DFT results

MACE-MPA-0 (machine-learned potential) gives Sn3GeO8 [Immm] an atomic volume of 11.8 Å^3/atom. PBE gives CaYGaO4 [I4mm] a calculated band gap of 3.80 eV. WC predicts that ScAlN2 [P4/mmm] ((110) plane strained biaxially by +1.6%) has an electron band mass of 0.22 m_0. PBE gives TiO2 [P3221] (ε_biax = +1.6% in the (0001) plane, all other strains zero) (remark: without LO-TO splitting) a highest-frequency Γ mode without LO–TO splitting of 922 cm-1. Experiment gives unstrained TiO2 (P42/mnm) a highest zone-centre phonon of 828 cm⁻¹ (300 K, polarised Raman). r2SCAN gives ZrCl [P63mc] (remark: doubtful: it includes the strain energy of another functional's geometry) a formation enthalpy of -1.02 eV/atom. As measured, ZrCl (R-3m) has a formation enthalpy of -63 kcal/mol, or -1.37 eV/atom (single crystal, 298.15 K). PET-OMat-S (machine-learned potential) predicts that CdMnSSe [Cm] (+3.6% shear strain between [010] and [001]) (remark: doubtful) has an energy relative to the unstrained structure of 1.300 meV per atom and a shear stress component of 0.440 GPa. PBE gives RuNiCu2 [P4/mmm] (external pressure of 6 GPa) a calculated band gap of 0.00 eV. PBE gives WMoO6 [P4/mmm] (remark: doubtful) an electronic density of states near the Fermi level (within about 0.2 eV) of 0.086 states/eV per atom. PBE gives WO3 [Pm-3m] (remark: doubtful: it includes the strain energy of another functional's geometry) a relative total energy (P6/mmm phase taken as zero) of -2.13 meV per atom. r2SCAN gives Hf2SnGeO8 [Immm] (-0.5% biaxial strain in the (100) plane) a maximum first-shell bond length around hafnium of 2.087 Å and an ε_zz (z normal to the (100) plane) of 0.320 %. PBE0@PBE predicts that a 2D slab of GaTe (biaxial in-plane strain ε = +1%) has an E_vac − E_CBM of 2.95 eV. revPBE predicts that TiPdNi2Si4 [Pm] (ε_biax = -3% in the (001) plane, all other strains zero) has an electronic density of states near the Fermi level (within about 0.2 eV) of 0.570 states/eV per atom, an energy relative to the unstrained structure of 24.52 meV per atom and an average in-plane stress (σ_xx + σ_yy)/2 (tensile > 0) of -10.11 GPa. PBEsol gives AgAsO2 [C2] (uniaxial ε_[001] = +1.5%, ε_⊥ = 0) a mean nearest-neighbour distance of 1.898 Å, a shortest Ag–neighbor distance in the first coordination shell of 2.295 Å and a maximum first-shell bond length around silver of 2.619 Å. PET-OMAD-S+D3(BJ) (machine-learned potential) predicts that SnPtS4 [P-3m1] (remark: doubtful: it relaxed to a cell whose proportions differ from the given one's by over 8%) has an atomic volume of 18.3 Å^3/atom. PBE gives CoPt2Si6 [P-3m1] a formation enthalpy of -0.40 eV/atom. revPBE predicts that a 2D slab of WMoTe4 (biaxial in-plane strain ε = +2%) has an E_vac − E_F of 4.39 eV. PBEsol+D3(BJ) gives MgCdHgSe3 [P3m1] ((11-20) plane strained biaxially by -0.8%) a directional harmonic mean hole mass ⟨1/m_h*⟩⁻¹ of 0.144 m_0. PBE predicts that Mo3Ir [Pmm2] has a formation enthalpy of 0.05 eV/atom. HSE03 predicts that cubic GeTe [Fm-3m] (remark: doubtful: the step to a band edge, which was taken from another method's bands, may not hold here) has a calculated band gap of 0.29 eV. Experiment gives GeTe (distorted rock salt, R3m) a band gap of 0.6 eV. r2SCAN gives a sheet of BiSbI6 an E_vac − E_CBM of 3.92 eV. PET-OMat-S (machine-learned potential) gives Ir3MgN [Pm-3m] a lowest optical phonon frequency at Γ (imaginary shown as negative) of -153.7 cm-1. PET-MAD-S 1.6 (machine-learned potential) gives MgSiN2 [R-3m] a formation enthalpy of -1.11 eV/atom. TPSS predicts that WMoCo6 [P4/mmm] has an electronic density of states near the Fermi level (within about 0.2 eV) of 0.558 states/eV per atom, an electron spin polarization in an energy window around E_F of -20.97 % and a max. atomic spin moment m_s of 0.394 Bohr magnetons. rVV10 gives ZnIn2P2Cl2 [R3m] an electronic density of states near the Fermi level (within about 0.4 eV) of 0.354 states/eV per atom.